First-principles data

| Formula | Symmetry | Case | Theory | Remark | Result | measured |
|---|---|---|---|---|---|---|
| TiSnS3Se | - | neutral Sn-on-Ti antisite (next to 4 S and 2 Se) in a sheet, 36-atom cell | HSE12s | - | calculated maximum bandgap in the neighbourhood of the Fermi energy 1.263 eV; calculated gap between the highest occupied and lowest unoccupied levels 1.263 eV | - |
| Mg3Cd2Zn2O7 | Cm | neutral Mg vacancy (site 1 of 3), 42-atom cell | PBEsol | doubtful: the moment doesn't fit the electron count, so bands are partly filled on this k-mesh | calculated maximum bandgap in the neighbourhood of the Fermi energy 0.997 eV; calculated gap between the highest occupied and lowest unoccupied levels 0.000 eV | - |
| Cl2I4Rb2Th | #12 | neutral antisite I on the Cl sublattice (I_Cl), 36-atom cell | HSE06 | - | calculated maximum bandgap in the neighbourhood of the Fermi energy 4.162 eV; calculated gap between the highest occupied and lowest unoccupied levels 4.162 eV | - |
| B2O6PbRa | #148 | neutral H interstitial defect (H_i), 40-atom cell | r2SCAN+rVV10 | - | calculated maximum bandgap in the neighbourhood of the Fermi energy 2.300 eV; calculated gap between the highest occupied and lowest unoccupied levels 2.300 eV | - |
| ilmenite-type ZnTiO3 | R-3 | Ni substituting for Zn, 12.5% Ni | HSE06 | - | calculated maximum bandgap in the neighbourhood of the Fermi energy 4.600 eV; calculated gap between the highest occupied and lowest unoccupied levels 4.600 eV; total magnetic moment per cell 2 Bohr magnetons; max. atomic spin moment ms 1.748 Bohr magnetons | undoped ZnTiO3 (R-3): band gap = 3.1 eV |
| BaSi2 | P4332 | - | HSE06 | - | calculated maximum bandgap in the neighbourhood of the Fermi energy 0.391 eV; calculated gap between the highest occupied and lowest unoccupied levels 0.391 eV | BaSi2 (orthorhombic, BaSi2 type, Pnma): band gap = 1.3 eV (300 K, indirect; one of two listed values) |
| Ga5In3Se8 | #156 | - | r2SCAN+rVV10 | - | calculated maximum bandgap in the neighbourhood of the Fermi energy 0.946 eV; calculated gap between the highest occupied and lowest unoccupied levels 0.946 eV | - |
| ZnAl6SnN8 | P-42m | Ga substituting for Al (site 3 of 3), 1 in 12 | GW (G0W0@HSE06) | - | calculated maximum bandgap in the neighbourhood of the Fermi energy 3.703 eV; calculated gap between the highest occupied and lowest unoccupied levels 3.703 eV | - |
| Ba2LaNbO6 | C2/m | - | HSE06 | - | calculated maximum bandgap in the neighbourhood of the Fermi energy 4.615 eV; calculated gap between the highest occupied and lowest unoccupied levels 4.615 eV | - |
| BeO | #176 | neutral Be interstitial (Be_i), 36-atom cell | HSE06 | - | calculated maximum bandgap in the neighbourhood of the Fermi energy 4.835 eV; calculated gap between the highest occupied and lowest unoccupied levels 4.835 eV | undoped BeO (wurtzite, P63mc): band gap = 10.6 eV |
| S2Sr | #15 | - | r2SCAN+rVV10 | - | calculated maximum bandgap in the neighbourhood of the Fermi energy 1.730 eV; calculated gap between the highest occupied and lowest unoccupied levels 1.730 eV | S2Sr (C2/c): band gap = 2.47 eV (nanostructure, diffuse reflectance) |
| AsCd2P3Si2 | #5 | Sn replacing Si (Sn_Si), 8.33% Sn | PBEsol | - | calculated maximum bandgap in the neighbourhood of the Fermi energy 1.178 eV; calculated gap between the highest occupied and lowest unoccupied levels 1.178 eV | - |
| CsZnAs | P-6m2 | - | SOGGA | - | calculated maximum bandgap in the neighbourhood of the Fermi energy 0.258 eV; calculated gap between the highest occupied and lowest unoccupied levels 0.258 eV | - |
| skippenite (Bi2Se2Te) | #166 | Er replacing Bi (Er_Bi), 1 in 14 | rVV10 | - | calculated maximum bandgap in the neighbourhood of the Fermi energy 0.583 eV; calculated gap between the highest occupied and lowest unoccupied levels 0.035 eV | undoped Bi2Se2Te (alloy, R-3m): band gap = 0.25 eV (ARPES at 10-80 K) |
| AcH6Ir | #166 | - | PBEsol0 | - | calculated maximum bandgap in the neighbourhood of the Fermi energy 4.588 eV; calculated gap between the highest occupied and lowest unoccupied levels 4.588 eV | - |
| KLaO6Ti2 | #123 | - | HSE06 | - | calculated maximum bandgap in the neighbourhood of the Fermi energy 3.257 eV; calculated gap between the highest occupied and lowest unoccupied levels 3.257 eV | - |